Simulation summary

DFT-r2SCAN predicts that VGe2 [P6222] has an E_f of -0.13 eV per atom. r²SCAN+SOC gives LaAl [Cmcm] an E_f of -0.47 eV per atom. DFT-r2SCAN predicts that LiMg3W2Pd18 [I4mm] has an E_f of -0.31 eV per atom. DFT-HSE06 gives CdPb3Ta4O14 [R-3m] an E_f of -2.35 eV per atom. SevenNet-0 (machine-learned potential) gives W2RuNi2Si4 [P3m1] (remark: doubtful: it relaxed to a cell whose proportions differ from the given one's by over 8%) an E_f of -0.16 eV per atom. r²SCAN+SOC gives MgTaIrZn [F-43m] an E_f of -0.37 eV per atom. SG4 gives Au12Zn3Cu [Im-3m] an E_f of -0.11 eV per atom. N12 gives Ba3ZnHgP4 [Cm] an E_f of -0.70 eV per atom. r²SCAN+rVV10 predicts that NbW2S3Te3 [Cm] has an E_f of -0.64 eV per atom. SevenNet-0 (machine-learned potential) predicts that BaIn2O4 [P21/m] has an E_f of -1.94 eV per atom. OFR2 gives Ag3In [Pmmn] (remark: doubtful: it includes the strain energy of another functional's geometry) an E_f of -0.06 eV per atom. WC predicts that Pb3ZnSTe2Se [Pm] has an E_f of -0.38 eV per atom. DFT-PBEsol gives Ca2Sb2O2Se3 [C2/m] an E_f of -1.54 eV per atom. DFT-HSE06 gives V4MoIr5 [P4/mmm] (remark: doubtful: it includes the strain energy of another functional's geometry) an E_f of -0.53 eV per atom. DFT-r2SCAN gives RhSbSe4 [C2/m] (remark: doubtful: it includes the strain energy of another functional's geometry) an E_f of -0.40 eV per atom. r²SCAN+rVV10 predicts that Mg2Cd3Se2Te3 [Imm2] (remark: doubtful: it includes the strain energy of another functional's geometry) has an E_f of -0.81 eV per atom. rev-vdW-DF2 gives PtPd3Te5Se3 [P1] an E_f of -0.30 eV per atom. DFT-r2SCAN predicts that In4As3PS4 [Cm] has an E_f of -0.43 eV per atom. LAK gives Y2SiS [I41/amd] an E_f of -1.57 eV per atom. PBEsol+D3 predicts that Ag3AsO4 [R3c] (remark: doubtful: it includes the strain energy of another functional's geometry) has an E_f of -0.59 eV per atom. In experiments on Ag3AsO4 (P-43n), the formation enthalpy is -634 kJ/mol (at 298 K). r²SCAN+SOC gives Mg2Ir3Zn3 [Amm2] (remark: doubtful: it includes the strain energy of another functional's geometry) an E_f of -0.29 eV per atom. DFT-HSE06 predicts that LaPbO2Cl [P21/m] has an E_f of -2.42 eV per atom. PBEsol+D3(BJ) predicts that SrB6 [Pm-3m] (remark: doubtful: it includes the strain energy of another functional's geometry) has an E_f of -0.46 eV per atom. When it is measured, the formation enthalpy is -50.4 kcal/mol, or -0.312 eV/atom (298 K). PET-MAD-S 1.6 (machine-learned potential) predicts that Zr3TiSe8 [P-3m1] (remark: doubtful: it includes the strain energy of another functional's geometry) has an E_f of -1.49 eV per atom.